Simulation summary

1. zinc germanium nitride (space group No. 14), biaxially strained by -0.75% in the (001) plane: GGA-PBEsol theoretical minimum direct energy gap 1.603 eV [lab value: unstrained ZnGeN2 (orthorhombic, Pna21): band gap 3.3 eV (direct)]
2. Mg2TiSnO6 (space group R3): rigid-ion Morse (force field) volume per atom 11.0 Å^3/atom
3. D019 Ti3Ga, biaxially strained by +0.75% in the (0001) plane: GGA-PBEsol perpendicular strain ε_⊥ along the (0001) normal -0.433 %
4. Pb2FeBiO6 (space group No. 225), at p = 4 GPa: r2SCAN+rVV10 magnetic moment 0.49 Bohr magnetons per atom
5. LaMg2Al3 (space group No. 191): GGA-PBEsol B_0 60 GPa
6. LiTiPt2 (space group No. 225): r²SCAN electronic density of states near the Fermi level (within about 0.2 eV) 0.602 states/eV per atom, average electron speed at the Fermi level 5.916 10⁵ m/s
7. zinc-blende lead(II) sulfide: r2SCAN0 theoretical VBM–CBM gap 2.02 eV [lab value: PbS (Fm-3m): band gap 0.39 eV (300 K)]
8. Cs2TiPCl (space group No. 187): revTPSS (remark: doubtful: it includes the strain energy of another functional's geometry) formation enthalpy -0.77 eV atom⁻¹
9. HfZrTiN3 (space group No. 12), biaxially strained by +0.5% in the (001) plane: r²SCAN theoretical VBM–CBM gap 0.00 eV
10. CaPbF4 (space group No. 123): GGA-PBE (remark: doubtful) m_e* 0.87 m_0
11. magnesium hydride (space group No. 74), C2/m starting geometry: PBE0+D3(BJ) theoretical minimum direct energy gap 4.775 eV
12. Hf2TiVO8 (space group No. 10), +3% shear, axes [001] and [010]: GGA-PBE magnetic moment 0.08 Bohr magnetons per atom
13. Mo2S3Se, freestanding sheet: HSE06@PBE theoretical minimum direct energy gap 2.079 eV
14. MgZnSiO4 (space group No. 24): rigid-ion Morse (force field) (remark: without LO-TO splitting) top zone-centre optical mode 901 cm^-1
15. In5GaTe6, freestanding sheet: HSE06@PBE theoretical minimum direct energy gap 2.337 eV
16. Tl2201 (space group No. 139), uniaxial [001] strain of -1.5%: PET-OMAD-S (machine-learned potential) volume per atom 15.5 Å^3/atom [lab value: unstrained Tl2Ba2CuO6 (Cmce): volume 15.87 Å³/atom (diffraction)]
17. Ta3Al3C5 (space group No. 194): rSCAN electronic density of states near the Fermi level (within about 0.4 eV) 0.244 states/eV per atom
18. Li4VCr3O8 (space group No. 5): r²SCAN maximum spin magnetic moment on a single atom 2.820 μB
19. Sb4Se3S3 (space group No. 31): PBE+D3(BJ) m_e* 0.45 m_0
20. In2AsSb (space group P3m1): PET-MAD-S 1.6 (machine-learned potential) volume per atom 31.6 Å^3/atom
21. Ca3Ga (space group No. 225): SevenNet-l3i5 (machine-learned potential) lowest Γ-point phonon frequency excluding acoustic modes (imaginary reported as negative) 23.24 cm^-1
22. TaNbN2 (space group No. 187): PET-OMAD-S (machine-learned potential) volume per atom 10.4 Å^3/atom
23. vanadyl molybdate, freestanding sheet: GGA-PBEsol (remark: doubtful) magnetic moment 0.08 Bohr magnetons per atom
24. InGaP2 (space group Amm2): GGA-PBE ΔE vs. Pmn21 order 9.085 meV/atom
25. ScIn2BN4 (space group No. 156): GGA-PBEsol m_e* 0.20 m_0
26. HfTiTa2Si8 (space group No. 6), biaxially strained by -3.6% in the (001) plane, cell otherwise fixed: GGA-PBEsol electronic density of states near the Fermi level (within about 0.4 eV) 0.382 states/eV per atom
27. PbRu2TiO6 (space group R3): CHGNet 0.3.0 (machine-learned potential) lowest Γ-point phonon frequency excluding acoustic modes (imaginary reported as negative) 70.71 cm^-1
28. Na2Co3Au (space group No. 194): GGA-PBE volume per atom 15.9 Å^3/atom
29. half-Heusler IrMnSb (space group No. 216), biaxially strained by +0.75% in the (111) plane: GGA-PBE magnetic moment 1.08 Bohr magnetons per atom [lab value: unstrained IrMnSb (C1_b half-Heusler, F-43m): saturation moment per atom 1.27 μB]
30. monoclinic cesium bisulfate: GGA-PBE length of lattice vector a 8.406 angstrom, b 5.984 angstrom, c 11.31 angstrom, crystallographic density D_x 3.105 g/cm3, avg. NN distance r_NN 1.584 angstrom, conventional unit-cell parameter β 120.2 degrees [lab value: a = 7.781, b = 8.147, c = 7.722 Å (single crystal, single-crystal X-ray diffraction, on the paper's own axes), density 3.35 g/cm³]
31. KNbO3 (space group Pm-3m), +2% biaxial strain in the (001) plane: GGA-PBEsol theoretical VBM–CBM gap 1.41 eV
32. Sc3GaO6 (space group R3), -1.5% biaxial strain in the (11-20) plane: GGA-PBEsol volume per atom 10.9 Å^3/atom